First-principles data

Mn3Ni3AsP2 in P-6, +2.4% biaxial strain in the (0001) plane, other dimensions held
functional: PBEsol
magnetic moment: 0.80 μB per atom

CdO in Fm-3m, +0.8% uniaxial strain along [110]
functional: PBE
mass per unit volume: 7.777 g cm⁻³
⟨d_NN⟩: 2.384 Å
smallest first-neighbour distance of oxygen: 2.384 Å
longest O bond length in the first coordination shell: 2.398 Å
mean transverse strain ε_trans: -0.271 %
experiment: unstrained CdO (Fm-3m): density 8.15 g/cm³ (293 K, crystalline)

SnZrS4 in P-3m1, No. 164
functional: PBE+D3(BJ)
computed direct band gap: 1.529 eV

Ti2AlCuO6 in R3, No. 146, uniaxial strain ε = -3% along [1-100]
functional: rigid-ion Morse (force field)
cell volume per atom: 9.4 Å^3/atom

ordered Ge0.25Si0.75 in P3m1, No. 156
functional: GFN1-xTB (tight binding)
cell volume per atom: 22.5 Å^3/atom

W2Mo2SeTe7 in Pm, +1% biaxial strain in the (001) plane
functional: optB88-vdW
DOS near E_F (about ±0.4 eV): 0.352 states/eV per atom

TaNb5N6 in Pmm2, +2% uniaxial strain along [100]
functional: HSEsol
computed E_g: 0.00 eV

ZnEuSiSe4 in Ama2, No. 40, -0.5% equibiaxial strain in (010)
functional: PET-OMat-S (machine-learned potential)
ΔE vs. the undeformed cell: 0.283 meV atom⁻¹
average in-plane stress (tensile positive): -0.326 GPa

monoclinic WNiO4, spins antiparallel between neighbouring (001) planes
functional: PBE
cell volume per atom: 10.9 Å^3/atom
experiment: WNiO4 (P2/c): volume 10.65 Å³/atom (diffraction)

TiSiO4 in C2, +2% biaxial strain in the (001) plane, other dimensions held
functional: HSE06+D3(BJ)-ATM
computed E_g: 5.40 eV

ordered PbW0.5Mo0.5O4 in I-4, No. 82, +3% equibiaxial strain in (100)
functional: optB88-vdW
remark: doubtful
directionally averaged hole effective mass (harmonic mean): 1.691 mₑ

PbF2 in Fm-3m, +1.5% biaxial strain in the (111) plane
functional: PET-OMAD-S (machine-learned potential)
ΔE vs. the undeformed cell: 1.901 meV atom⁻¹
average in-plane stress (tensile positive): 1.180 GPa